Cu4Se3S [P63/mmc] by r2SCAN+rVV10 -> density 5.81 g/cm³, energy above competing phases 7 meV/atom, cohesive energy 3.68 eV/atom, states at Fermi level 0.32 per eV per atom
Hf3CS2 [P63/mmc] by r2SCAN meta-GGA -> net magnetic moment 0.00 μB per atom
NaLiMo2O4 [C2/m] by HSE06 hybrid DFT -> density 6.08 g/cm³
2H-MoS2 [P63/mmc] by Boltzmann equation in r2SCAN+rVV10 -> share of the lattice thermal conductivity that is tunnelling between modes at 300 K by the Boltzmann equation in r2SCAN 0.06 %, ratio of the lattice thermal conductivity in r2SCAN with dispersion forces at 300 K in the best direction to that in the worst 23.1, lattice thermal conductivity in its worst direction at 300 K by the Boltzmann equation in r2SCAN 4.34 W/(m K), mean width of the phonons, as a share of their frequency, in r2SCAN with dispersion forces at 300 K 0.2 %, mean lattice thermal conductivity at 300 K by the Boltzmann equation in r2SCAN 68.20 W/(m K) [measured: thermal conductivity = 50 W/(m K) (multilayer, approximate)]
Ta2W3Si10 [Cccm] by r2SCAN meta-GGA -> net magnetic moment 0.00 μB per atom
Mg3GeTe [P3m1] by HSE06 hybrid DFT -> theoretical least direct gap 1.51 eV
Li3Zr3Rh3Sn2Si [Imm2] by r2SCAN+rVV10 -> volume 15.9 Å³ per atom
IrPO4 [Imma] by r2SCAN meta-GGA -> volume 12.5 Å³ per atom
Mg2ZnO3 [P-3m1], temperature: 300, mass of: Zn, mass: 24.3 by Boltzmann equation in r2SCAN, with Zn's mass set to 24.3 -> mean lattice thermal conductivity at 300 K by the Boltzmann equation in r2SCAN, with one element's mass changed 23.87 W/(m K), lattice thermal conductivity in its best direction at 300 K by the Boltzmann equation in r2SCAN, with one element's mass changed 25.34 W/(m K), lattice thermal conductivity in its worst direction at 300 K by the Boltzmann equation in r2SCAN, with one element's mass changed 20.92 W/(m K), ratio of the best direction's lattice thermal conductivity to the worst's at 300 K by the Boltzmann equation in r2SCAN, with one element's mass changed 1.21, mean lattice thermal conductivity with one isotope of each element at 300 K by the Boltzmann equation in r2SCAN, with one element's mass changed 25.22 W/(m K), mean width of the phonons, as a share of their frequency, at 300 K by the Boltzmann equation in r2SCAN, with one element's mass changed 1.33 %
MgNiO2 [P4/mmm], temperature: 300 by Boltzmann equation in PET-OMat, on a structure that the potential relaxed and DFT didn't -> mean lattice thermal conductivity at 300 K by the Boltzmann equation in a learned potential 31.91 W/(m K), lattice thermal conductivity in its best direction at 300 K by the Boltzmann equation in a learned potential 32.88 W/(m K), lattice thermal conductivity in its worst direction at 300 K by the Boltzmann equation in a learned potential 29.97 W/(m K), ratio of the best direction's lattice thermal conductivity to the worst's at 300 K by the Boltzmann equation in a learned potential 1.10, mean lattice thermal conductivity with one isotope of each element at 300 K by the Boltzmann equation in a learned potential 33.14 W/(m K), mean width of the phonons, as a share of their frequency, at 300 K by the Boltzmann equation in a learned potential 1.56 %
Ba(IO3)2 [Cc] by r2SCAN+rVV10 -> volume 17.9 Å³ per atom
Zr2CN [P63/mmc] by DFT (PBEsol) -> net magnetic moment 0.00 μB per atom
GeSiC2 [P-4m2], carriers: electrons by a model fitted to full electron-phonon transport (PBEsol, on bands fitted to HSE06's, with spin-orbit coupling) -> best power factor with electrons, as a mean over directions, by a model fitted to full matrix elements 61 μW/(cm K²)
BaZnBi2 [I4/mmm] by r2SCAN meta-GGA -> density 7.95 g/cm³, energy above competing phases 1 meV/atom, cohesive energy 2.63 eV/atom, states at Fermi level 0.15 per eV per atom [measured: density = 7.98 g/cm³ (SrZnBi2 type, single crystal, X-ray density, X-ray diffraction)]
ThV(BO3)2 [R-3], temperature: 300, grain: 50 by HSE06 hybrid DFT -> share of the heat-carrying phonons' scattering that is by four-phonon collisions at 300 K by the Boltzmann equation in HSE06 6.0 %, free path beyond which half of the heat is carried at 300 K by the Boltzmann equation in HSE06 31.6 nm, share of the lattice thermal conductivity in HSE06 at 300 K that is left in grains of 50 nm 61 %
TiWO5 [C2/m], temperature: 300 by Boltzmann equation in PET-MAD, on a structure that the potential relaxed and DFT didn't -> share of the lattice thermal conductivity that is tunnelling between modes at 300 K by the Boltzmann equation in a learned potential 8.41 %, share of the heat-carrying phonons' scattering that is by four-phonon collisions at 300 K by the Boltzmann equation in a learned potential 8.1 %, free path beyond which half of the heat is carried at 300 K by the Boltzmann equation in a learned potential 18.3 nm, lattice thermal conductivity along a at 300 K by the Boltzmann equation in a learned potential 4.07 W/(m K), lattice thermal conductivity along b at 300 K by the Boltzmann equation in a learned potential 9.04 W/(m K), lattice thermal conductivity along c at 300 K by the Boltzmann equation in a learned potential 5.82 W/(m K)
Sc3Al5O12 [Ia-3d] by r2SCAN meta-GGA -> density 3.86 g/cm³, energy above competing phases 27 meV/atom, cohesive energy 6.69 eV/atom
AgCdTiNbO6 [R3] by HSE06 hybrid DFT -> static dielectric constant 42.4
Fe3GaGeTe3 [R3m] by r2SCAN meta-GGA -> formation energy -0.16 eV per atom
Tm3S2 [R-3m] by r2SCAN meta-GGA (remark: 4f moments left out) -> net magnetic moment 0.16 μB per atom
In2S3 [R-3c] by r2SCAN+rVV10 -> density 4.91 g/cm³, energy above competing phases 9 meV/atom, cohesive energy 3.67 eV/atom [measured: In2S3 (I41/amd): density = 4.63 g/cm³, cohesive energy = 3.45 eV per atom (heats of formation)]
cubic AlSb by r2SCAN+rVV10 -> volume 29.2 Å³ per atom [measured: volume = 28.86 Å³/atom (diffraction)]
ScGeTe [P4/nmm] by r2SCAN with the coupling to phonons -> Sommerfeld coefficient γ in r2SCAN 5.71 mJ/(mol K²)
HoCoSi [Pnma] by DFT (PBEsol) -> volume 15.7 Å³ per atom
beta-SbBr3 by strained cells' stresses (r2SCAN+rVV10) -> longitudinal modulus, as AMSET was given it 18 GPa
KSnAsTe [P4/mbm] by HSE06 hybrid DFT -> theoretical band gap 0.71 eV
CrTiN2 [R-3m], double counting: following, bands: r2scan, kelvin: 600, wavelength: 5000 by r2SCAN+DMFT at 600 K with no U on the anions, paramagnetic, from the conductivity under 0.5 eV -> plasma energy of the conductivity under 0.5 eV by DMFT 3.28 eV
pyrite-type MgTe2, temperature: 300, mass of: Mg, mass: 60.0 by Boltzmann equation in r2SCAN+rVV10, with Mg's mass set to 60 -> mean lattice thermal conductivity at 300 K by the Boltzmann equation in r2SCAN, with one element's mass changed 2.79 W/(m K), lattice thermal conductivity in its best direction at 300 K by the Boltzmann equation in r2SCAN, with one element's mass changed 2.79 W/(m K), lattice thermal conductivity in its worst direction at 300 K by the Boltzmann equation in r2SCAN, with one element's mass changed 2.79 W/(m K), ratio of the best direction's lattice thermal conductivity to the worst's at 300 K by the Boltzmann equation in r2SCAN, with one element's mass changed 1.00, mean lattice thermal conductivity with one isotope of each element at 300 K by the Boltzmann equation in r2SCAN, with one element's mass changed 2.84 W/(m K), mean width of the phonons, as a share of their frequency, at 300 K by the Boltzmann equation in r2SCAN, with one element's mass changed 1.87 %
BiInSe3 [R3m] by HSE06, with r2SCAN's spin-orbit correction -> theoretical band gap in the photodiode 0.70 eV
HfNb5Mo6 [P-3m1] by r2SCAN meta-GGA -> resistivity at 300 K 8.4 μΩ cm
ScAl3O6 [Cm] by r2SCAN meta-GGA -> shear modulus 93 GPa, Young's modulus 238 GPa
Re5Al3 [P4/mmm] by r2SCAN meta-GGA -> shear modulus 108 GPa, Young's modulus 284 GPa